formula & space group & system & theory & remark & result & observed \\
\hline
BaSb2O6 & C2/m & - & r2SCAN & - & static dielectric constant 10.3 & - \\
molybdenum(III) fluoride (MoF$_{3}$) & R$\bar{3}$c, No. 167 & - & BLYP & not the ground state & volume 14.4 Å³ per atom & volume 14.10 Å³/atom (diffraction) \\
Sc$_{2}$HfTe$_{4}$ & Cmmm, No. 65 & biaxial ε$_{∥}$ = -1%, (001) plane & r²SCAN+SOC & - & density of states within about 0.2 eV of the Fermi level 0.587 states/eV per atom & - \\
Mo3Se4Te2 & P-3m1 & - & rVV10 & without LO-TO splitting & highest zone-center phonon frequency 277 cm⁻¹ & - \\